## rock-salt ZrN(001) surface (#225), 13.7 Å film
r2SCAN+rVV10 results
calculated band gap: 0.00 eV
experiment: bulk ZrN (NaCl type, Fm-3m): band gap 0 eV (a metal, no gap)

## TaNbRu2 (P2/m), (100) surface, 13.5 Å film
rev-vdW-DF2 results
calculated band gap: 0.00 eV

## 3C-SiC (#216)
HSE06@PBE results
calculated band gap: 2.26 eV
experiment: band gap 2.4 eV (3C, 300 K)

## intermetallic Li3Ga2(10-11) surface (#166), 10.9 Å film
r2SCAN+D3(BJ) results
calculated band gap: 0.00 eV

## Ba2ZrTiO6 (Fm-3m)
PBE+U results
calculated band gap: 2.66 eV
experiment: Ba2ZrTiO6 (alloy, Pm-3m): band gap 3.3 eV (diffuse reflectance)

## chalcopyrite CuInSe2
HSE06 hybrid DFT results
calculated band gap: 0.76 eV
experiment: band gap 1.04 eV (chalcopyrite, single crystal, 300 K, spectroscopic ellipsometry)

## α-GeS, ultrathin sheet, 1 layer
HSE06@PBE results
calculated band gap: 2.29 eV
experiment: GeS (Pnma): band gap 1.6 eV (nanostructure, 60 layers, absorption edge)

## 2H-WS2
LDA (VWN) results
calculated band gap: 0.92 eV
experiment: band gap 1.35 eV (indirect)

## potassium phosphide (K3P) (#194), (0001) surface plane, 4.9 Å film
PBE0@PBE results
calculated band gap: 1.48 eV

## stishovite (SiO2), (100) surface plane, 10.5 Å film
HSE06@PBE results
calculated band gap: 6.55 eV
experiment: bulk SiO2 (P42/mnm): optical gap 8.75 eV (single crystal, 290 K, optical absorption threshold)

## PbFCl-type ZrOS(100) surface, 3.6 Å film
PBEsol0 results
calculated band gap: 3.74 eV

## cubic perovskite BaSnO3
DFT (PBE) results
calculated band gap: 0.50 eV
experiment: band gap 3.0 eV (perovskite, approximate)

## NbAlN2 (P-3m1)
DFT (PBEsol) results
calculated band gap: 0.00 eV

## intermetallic Cs3KAg2Bi2 (#6)
DFT (PBE) results
calculated band gap: 0.71 eV

## Sb2Se3 (#62), ultrathin sheet, 1 layer
rSCAN results
calculated band gap: 1.04 eV
experiment: bulk Sb2Se3 (Pnma): band gap 1.2 eV (300 K)

## orthorhombic PdS2 (Pbca), sheet, 2 layers
DFT-LDA results
calculated band gap: 0.55 eV
experiment: bulk PdS2 (Pbca): band gap 0.7 eV

## hafnium niobium vanadium carbide (HfNb2VC4) (#160), (11-20) surface plane, 7.9 Å film
DFT (PBEsol) results
calculated band gap: 0.00 eV

## Na4OBr2 (#139)
DFT (PBE) results
calculated band gap: 2.07 eV

## calcium magnesium cadmium oxide (Ca3MgCdO5) (#44)
DFT (PBE) results
calculated band gap: 2.41 eV

## WMoSi4 (C2/m)
revPBE results
calculated band gap: 0.00 eV

## intermetallic TiTaWMo(010) surface (#35), 6.8 Å film
DFT-LDA results
calculated band gap: 0.00 eV

## WMoS3Se (#8), ultrathin sheet, 3 layers
HSE06@PBE results
calculated band gap: 1.08 eV

## α-quartz GeO2(0001) surface, 11.4 Å film
HSE06@PBE results
calculated band gap: 5.47 eV
experiment: bulk GeO2 (hexagonal, quartz type, P3121): band gap 6.6 eV

## sodium lanthanum tin oxide (NaLaSn2O6) (#121)
r2SCAN meta-GGA results
calculated band gap: 2.76 eV

## In4AlP3As2 (Cm)
HSE06@PBE results
calculated band gap: 1.31 eV

## In2AlP2As(11-20) surface (#156), 8.3 Å film
PW91 results
calculated band gap: 1.44 eV

## Janus SnSSe (#156), ultrathin sheet, 5 layers
rev-vdW-DF2 results
calculated band gap: 0.24 eV
experiment: SnSSe (alloy, P-3m1): band gap 1.59 eV (nanostructure, diffuse reflectance)

## Ga2Al2SbAs3 (#160)
HSE06@PBE results
calculated band gap: 1.03 eV

## CrSBr (#59)
HSE03 results
calculated band gap: 1.63 eV
experiment: band gap 1.54 eV (FeOCl-type layered, scanning tunnelling spectroscopy)

## In3P2As(010) surface (#44), 12.6 Å film
HSE06@PBE results
calculated band gap: 1.35 eV

## alpha-Co (#194)
optB88-vdW results
calculated band gap: 0.00 eV
experiment: band gap 0 eV (a metal, no gap)

## rock-salt LaAs(001) surface (#225), 9.3 Å film
DFT (PBE) results
calculated band gap: 0.00 eV